First-principles data

compound, space group, system, method, remark, result, experimental value
Mo4S3Se4Te, "Cm, monoclinic", +0.8% uniaxial strain along [010], r2SCAN+D3(BJ), -, me* 0.67 mₑ, -
Co3Fe, "Cmmm, orthorhombic", +1.5% uniaxial strain along [001], BLYP, -, N(E) within ~0.2 eV of EF 1.088 states/eV per atom; mean Fermi velocity ⟨vF⟩ 2.898 10⁵ m/s; DOS spin polarization near EF -72.26 %; maximum spin magnetic moment on a single atom 2.569 μ_B; ΔE vs. the undeformed cell 1.348 meV/atom; uniaxial stress σ (positive in tension) 2.322 GPa, -
rock salt TaC, -, +0.75% biaxial strain in the (110) plane, PET-OMat-S (machine-learned potential), -, average volume per atom 11.3 A^3/atom, unstrained TaC (Fm-3m): volume 11.04 Å³/atom (diffraction)
Sb2CO5, "Imm2, orthorhombic", at 3 GPa, DFT-LDA, -, direction-averaged hole mass mh (harmonic mean) 1.211 mₑ, -
H2SiMoO6, "R-3, rhombohedral", -, SevenNet-l3i5 (machine-learned potential), -, average volume per atom 7.9 A^3/atom, -
B2 KI, -, +2.4% biaxial strain in the (110) plane, DFT (PBE), without LO-TO splitting, highest Γ-point phonon frequency 68 cm-1, "KI (Fm-3m): highest zone-centre phonon 101 cm⁻¹ (film, far-infrared transmission)"
W2Nb2SSe7, "P3m1, trigonal", at 4 GPa, DFT-LDA, -, N(E) within ~0.4 eV of EF 0.387 states/eV per atom, -
CdMg2O3, "P-3m1, trigonal", -, DFT (PBEsol), doubtful, direction-averaged hole mass mh (harmonic mean) 0.941 mₑ, -
naquite (FeSi), -, -, DFT (PBE), -, lowest zone-center optical phonon frequency (negative if imaginary) 207.8 cm-1, -
SnCdO2, P4mm, at 3 GPa, LAK, -, calculated Eg^dir 1.401 eV, -
Ir2Ni2SiGe3, Pm, +3% biaxial strain in the (001) plane, DFT (PBE), -, N(E) within ~0.2 eV of EF 0.312 states/eV per atom, -
Cd5MgSe5Te, "Cm, monoclinic", -, HSE06@PBE, -, calculated VBM–CBM gap 1.42 eV, -
AlBN2, "R3m, rhombohedral", +1% biaxial strain in the (0001) plane, r2SCAN meta-GGA, -, strain component in the direction normal to (0001) -0.279 %, -
GaCoRe2, "Fm-3m, cubic", on the lattice of Fe2CoGa, DFT (PBE), -, N(E) within ~0.2 eV of EF 1.253 states/eV per atom; mean Fermi velocity ⟨vF⟩ 2.605 10⁵ m/s; DOS spin polarization near EF -37.89 %; maximum spin magnetic moment on a single atom 0.668 μ_B, -
Fe3C2, I4/mmm, "+1.5% biaxial strain in the (001) plane, other dimensions held", DFT (PBE), -, average nearest-neighbor distance 1.888 Å; d_min(Fe–first shell) 1.868 Å; first-shell Fe bond distance (max.) 2.025 Å, -
Cd3Y, "Fm-3m, cubic", at 1 GPa, optB88-vdW, -, lowest zone-center optical phonon frequency (negative if imaginary) 99.79 cm-1, -
elpasolite InKCs2F6, "Fm-3m, cubic", -, DFT (PBEsol), "doubtful: the k-points may have missed a band edge, or a crossing of bands", direction-averaged hole mass mh (harmonic mean) 2.520 mₑ, -
Sn2SrCaSe6, "Fm-3m, cubic", -, r2SCAN meta-GGA, -, N(E) within ~0.2 eV of EF 0.478 states/eV per atom; energy difference ΔE with respect to the Imm2 phase 247.2 meV/atom, -
Ti3HfGe4Si4, "C2, monoclinic", -, DFT (PBEsol), -, formation energy from the elements -0.56 eV/atom, -
PbHfBa2O6, "P4/mmm, tetragonal", -, MACE-MPA-0 (machine-learned potential), -, average volume per atom 15.6 A^3/atom, -
ordered AlAs0.25Sb0.75, "R3m, rhombohedral", +3% biaxial strain in the (0001) plane, r2SCAN meta-GGA, -, lowest zone-center optical phonon frequency (negative if imaginary) 47.07 cm-1, -
S, "P3221, trigonal", at 4.5 GPa, B3LYP, -, calculated Eg^dir 2.836 eV, -
GaPb, "I-4m2, tetragonal", -, PET-OMAD-S (machine-learned potential), -, formation energy from the elements 0.18 eV/atom, -
SnCuCsN2, "P-4m2, tetragonal", -, PET-MAD-S 1.6 (machine-learned potential), -, average volume per atom 19.9 A^3/atom, -